First-principles data

When hexagonal HfMnGe (P-62m) is calculated with WC (remark: doubtful: the result may owe much to the strain of another method's geometry), the electronic density of states near the Fermi level (within about 0.2 eV) is 0.958 states/eV per atom, the electron spin polarization in an energy window around E<sub>F</sub> is -42.74 % and the maximum local spin moment is 1.762 μB.
We ran GGA-PBE on NbNiSi4 (F222) (at 2 GPa) and found that its electronic density of states near the Fermi level (within about 0.2 eV) is 0.696 states/eV per atom.
We ran LDA on gamma′-Ni<sub>4</sub>N (+0.5% biaxial strain in the (110) plane) and found that its electronic density of states near the Fermi level (within about 0.2 eV) is 1.554 states/eV per atom, its electron spin polarization in an energy window around E<sub>F</sub> is -33.03 %, its maximum local spin moment is 0.563 μB, its E(ε) − E(0) is 0.410 meV atom⁻¹ and its mean in-plane stress (negative in compression) is 1.500 GPa.
We ran GGA-PBE on HfTa4C2N3 (R3m) (at 8 GPa) (remark: doubtful) and found that its electronic density of states near the Fermi level (within about 0.2 eV) is 0.277 states/eV per atom.
When orthorhombic Hg<sub>2</sub>SSe (Amm2) is calculated with r²SCAN, the electronic density of states near the Fermi level (within about 0.2 eV) is 0.326 states/eV per atom and the average band velocity magnitude at E<sub>F</sub> is 5.647 10⁵ m/s.
When body-centered tetragonal In is calculated with GGA-PBE, the electronic density of states near the Fermi level (within about 0.2 eV) is 0.470 states/eV per atom and the average band velocity magnitude at E<sub>F</sub> is 14.32 10⁵ m/s.
We ran LDA on monoclinic MoP<sub>2</sub> (C2/m) (+1% uniaxial strain along [010]) and found that its electronic density of states near the Fermi level (within about 0.2 eV) is 0.236 states/eV per atom, its E(ε) − E(0) is 1.287 meV atom⁻¹ and its uniaxial stress (+ tensile, − compressive) is 2.828 GPa.
We ran WC on Na2MnCoAs2 (P-4m2) (+1.6% biaxial strain in the (110) plane) (remark: doubtful) and found that its electronic density of states near the Fermi level (within about 0.2 eV) is 0.620 states/eV per atom, its electron spin polarization in an energy window around E<sub>F</sub> is 22.84 % and its maximum local spin moment is 2.792 μB.
When orthorhombic Ti<sub>4</sub>CN<sub>3</sub> (Cmmm) (+1% biaxial strain in the (100) plane, other dimensions held) is calculated with AM05, the electronic density of states near the Fermi level (within about 0.2 eV) is 0.362 states/eV per atom, the E(ε) − E(0) is 4.301 meV atom⁻¹ and the mean in-plane stress (negative in compression) is 6.736 GPa.
We ran GGA-PBE on orthorhombic SrHf<sub>7</sub> (Pmm2) (+1.5% biaxial strain in the (001) plane) and found that its electronic density of states near the Fermi level (within about 0.2 eV) is 0.891 states/eV per atom, its E(ε) − E(0) is 5.535 meV atom⁻¹ and its mean in-plane stress (negative in compression) is 2.402 GPa.
We ran GGA-PBE on ε-Fe (remark: doubtful) and found that its electronic density of states near the Fermi level (within about 0.2 eV) is 1.283 states/eV per atom, its average band velocity magnitude at E<sub>F</sub> is 3.572 10⁵ m/s, its Hill-averaged shear modulus G<sub>H</sub> is 182.5 GPa, its E<sub>VRH</sub> is 452.6 GPa, its elastic stiffness coefficient c<sub>11</sub> is 537.0 GPa and its elastic stiffness coefficient c<sub>12</sub> is 175.0 GPa. In experiments on Fe (Im-3m), the shear modulus is 81.2 GPa (polycrystal, 10 MHz pulse-echo). In experiments on Fe (bcc, Im-3m), the Young's modulus is 211.4 GPa.
We ran LDA (VWN) on monoclinic MnGaSe<sub>2</sub>I (P2/m) (remark: not the ground state) and found that its electronic density of states near the Fermi level (within about 0.2 eV) is 0.375 states/eV per atom, its electron spin polarization in an energy window around E<sub>F</sub> is 2.53 % and its maximum local spin moment is 3.862 μB.
We ran GGA-PBE on cubic CaLaBi<sub>2</sub>O<sub>6</sub> (Fm-3m) (on the lattice of CaLaTi2O6) (remark: doubtful) and found that its electronic density of states near the Fermi level (within about 0.2 eV) is 0.586 states/eV per atom.
When hexagonal MgHfSi (P6<sub>3</sub>/mmc) is calculated with GGA-PBE, the electronic density of states near the Fermi level (within about 0.2 eV) is 0.669 states/eV per atom.
When B2 TiFe (at 8 GPa) is calculated with PW91 (remark: doubtful), the electronic density of states near the Fermi level (within about 0.2 eV) is 0.298 states/eV per atom.
We ran rev-vdW-DF2 on 1T-NiTe<sub>2</sub> and found that its electronic density of states near the Fermi level (within about 0.2 eV) is 0.561 states/eV per atom, its average band velocity magnitude at E<sub>F</sub> is 5.773 10⁵ m/s, its direction-averaged Drude plasma frequency is 5.245 eV, its intraband plasma frequency ω<sub>p</sub> (E ∥ ab) is 5.346 eV, its c-axis unscreened plasma energy is 5.035 eV and its orientation-averaged ρλ product is 12.40 10⁻¹⁶ Ω m².
When In5Sn (C2/m) (-0.75% biaxial strain in the (010) plane) is calculated with GGA-PBEsol, the electronic density of states near the Fermi level (within about 0.2 eV) is 0.461 states/eV per atom, the E(ε) − E(0) is 0.571 meV atom⁻¹ and the mean in-plane stress (negative in compression) is -0.394 GPa.
When monoclinic MnPTe<sub>3</sub> (C2/m) (-1% biaxial strain in the (001) plane) is calculated with rev-vdW-DF2, the electronic density of states near the Fermi level (within about 0.2 eV) is 0.453 states/eV per atom, the maximum local spin moment is 2.387 μB, the E(ε) − E(0) is 1.310 meV atom⁻¹ and the mean in-plane stress (negative in compression) is -0.751 GPa.
We ran LDA on cubic ScP (Fm-3m) (on the lattice of ScAs) and found that its electronic density of states near the Fermi level (within about 0.2 eV) is 0.133 states/eV per atom.
We ran GGA-PBEsol on monoclinic VW<sub>3</sub>MoC<sub>4</sub>N (Cm) (+2.25% uniaxial strain along [100]) and found that its electronic density of states near the Fermi level (within about 0.2 eV) is 0.163 states/eV per atom, its E(ε) − E(0) is 11.93 meV atom⁻¹ and its uniaxial stress (+ tensile, − compressive) is 17.00 GPa.
We ran LDA on HfMoSe₄ (#10) (lattice fixed to that of HfVSe₄) and found that its electronic density of states near the Fermi level (within about 0.2 eV) is 0.639 states/eV per atom and its maximum local spin moment is 0.000 μB.
We ran r²SCAN on orthorhombic NbSi (Cmmm) and found that its electronic density of states near the Fermi level (within about 0.2 eV) is 0.477 states/eV per atom and its average band velocity magnitude at E<sub>F</sub> is 7.917 10⁵ m/s.
When C11b Cr<sub>2</sub>Al (-1% uniaxial strain along [110]) is calculated with LDA (VWN), the electronic density of states near the Fermi level (within about 0.2 eV) is 0.884 states/eV per atom and the average band velocity magnitude at E<sub>F</sub> is 2.624 10⁵ m/s.
We ran GGA-PBEsol on tetragonal LiCd<sub>2</sub>Al<sub>2</sub> (P4/nmm) (remark: doubtful) and found that its electronic density of states near the Fermi level (within about 0.2 eV) is 0.298 states/eV per atom.
We ran LDA on tetragonal AgCuSn<sub>2</sub> (P4mm) and found that its electronic density of states near the Fermi level (within about 0.2 eV) is 0.449 states/eV per atom and its average band velocity magnitude at E<sub>F</sub> is 8.670 10⁵ m/s.
We ran GGA-PBE on tetragonal SrCaRu<sub>2</sub>O<sub>6</sub> (P4/mmm) (remark: doubtful) and found that its electronic density of states near the Fermi level (within about 0.2 eV) is 0.404 states/eV per atom and its electron spin polarization in an energy window around E<sub>F</sub> is -12.27 %.
When orthorhombic NbTa<sub>3</sub>Si<sub>4</sub> (Pmmm) is calculated with GGA-PBEsol, the electronic density of states near the Fermi level (within about 0.2 eV) is 0.412 states/eV per atom.
When Cs (Fm-3m) is calculated with GGA-PBEsol, the electronic density of states near the Fermi level (within about 0.2 eV) is 1.227 states/eV per atom, the average band velocity magnitude at E<sub>F</sub> is 5.501 10⁵ m/s and the total energy with respect to the body-centered cubic phase is -1.06 meV atom⁻¹.
We ran PBEsol+D3 on orthorhombic AgCu<sub>2</sub>In (Cmmm) (on the lattice of AgCu2Al) and found that its electronic density of states near the Fermi level (within about 0.2 eV) is 0.255 states/eV per atom and its average band velocity magnitude at E<sub>F</sub> is 11.21 10⁵ m/s.
When L10 NiCu (P4/mmm) is calculated with WC (remark: doubtful: the average over energy may be far from the value at the Fermi level itself, and can even change the other way), the electronic density of states near the Fermi level (within about 0.2 eV) is 1.413 states/eV per atom.
We ran GGA-PBE on tetragonal HfZrTiN<sub>3</sub> (I4mm) and found that its electronic density of states near the Fermi level (within about 0.2 eV) is 0.347 states/eV per atom.
When monoclinic PtPd<sub>2</sub>Cd (C2/m) (+2.25% biaxial strain in the (100) plane) is calculated with rSCAN, the electronic density of states near the Fermi level (within about 0.2 eV) is 0.779 states/eV per atom and the average band velocity magnitude at E<sub>F</sub> is 3.465 10⁵ m/s.